{"compound": "cubic Li (lithium)", "space_group": "Im-3m", "system": "-2.25% (111) biaxial strain", "expt.": "unstrained Li (Im-3m): plasma energy 6.4 eV (by fitting optical data), plasma energy 6.4 eV (Drude fit to optical data)", "method": "DFT (PBE)", "DOS near EF (about ±0.2 eV) [states/eV per atom]": 0.479, "mean Fermi velocity ⟨vF⟩ [10⁵ m/s]": 8.307, "free-carrier plasma energy averaged over all directions [eV]": 6.794, "ωp (basal plane) [eV]": 6.837, "intraband plasma energy for polarisation parallel to the c axis [eV]": 6.707, "direction-averaged ρλ [10⁻¹⁶ Ω m²]": 9.199}
{"compound": "cubic Li3Ca", "space_group": "Pm-3m", "method": "r2SCAN meta-GGA", "remark": "doubtful: it includes the strain energy of another functional's geometry", "ΔEf [eV atom⁻¹]": 0.1}
{"compound": "orthorhombic ordered Hf0.5Ti1.5N", "space_group": "Amm2", "method": "r2SCAN meta-GGA", "remark": "without LO-TO splitting", "highest optical phonon frequency at Γ [cm-1]": 614}
{"compound": "KNO3", "space_group": "R3m", "system": "at 16 GPa", "expt.": "KNO3 (Pnma) at ambient pressure: thermal conductivity 2.09 W/(m K) (polycrystal, 273 K, pressed compact), thermal conductivity 2.1 W/(m K) (polycrystal, 273 K, pressed at 8000 atm); KNO3 (orthorhombic, Pnma) at ambient pressure: thermal conductivity 2.1 W/(m K) (polycrystal, 298 K)", "method": "PET-MAD-S 1.6+D3(BJ) (machine-learned potential)", "orientation-averaged phonon thermal conductivity at 300 K [W/(m·K)]": 5.540, "κph(300 K) perpendicular to the c axis [W/(m·K)]": 6.348, "c-axis lattice thermal conductivity at 300 K [W/(m·K)]": 3.925, "orientation-averaged phonon thermal conductivity at 300 K for isotopically pure material [W/(m·K)]": 5.556}
{"compound": "rhombohedral ordered Ge0.5Si0.5C", "space_group": "R3m", "system": "+1.6% (0001) biaxial strain", "method": "DFT (PBE)", "electron effective mass [m_0]": 0.33}
{"compound": "trigonal AlBNP", "space_group": "P3m1", "system": "+0.8% (0001) biaxial strain", "method": "SCAN", "theoretical lowest direct bandgap [eV]": 1.728}
{"compound": "CrB-type ScSi", "space_group": "Cmcm", "method": "DFT (PBE)", "atomic volume [Å³/atom]": 18}
{"compound": "Cu3Au-type PdCu3", "system": "-0.8% (001) biaxial strain", "method": "r2SCAN meta-GGA", "ρλ along the c-axis [10⁻¹⁶ Ω m²]": 7.931, "strain energy per atom [meV/atom]": 0.850, "average in-plane normal stress (+ tensile, − compressive) [GPa]": -1.385}
{"compound": "tetragonal KLiTe", "space_group": "P4/nmm", "system": "pressure: 2 GPa", "method": "DFT (PBEsol)", "volumetric strain [%]": -7.501}
{"compound": "trigonal Ga3N2P", "space_group": "P3m1", "method": "DFT (PBEsol)", "remark": "doubtful", "room-temperature resistivity [uOhm cm]": 27}
{"compound": "monoclinic GaAl2P2Sb", "space_group": "Cm", "system": "in the GaAl2P2As lattice", "method": "HSE06@PBE", "theoretical lowest direct bandgap [eV]": 1.166}
{"compound": "chalcopyrite copper gallium sulfide", "space_group": "I-42d", "method": "PET-OMAD-S (machine-learned potential)", "GH [GPa]": 34.13, "aggregate Young's modulus Y (VRH) [GPa]": 90.06, "second-order elastic constant C11 [GPa]": 110.2, "second-order elastic constant C12 [GPa]": 69.44, "second-order elastic constant C13 [GPa]": 69.96, "second-order elastic constant C33 [GPa]": 109.3}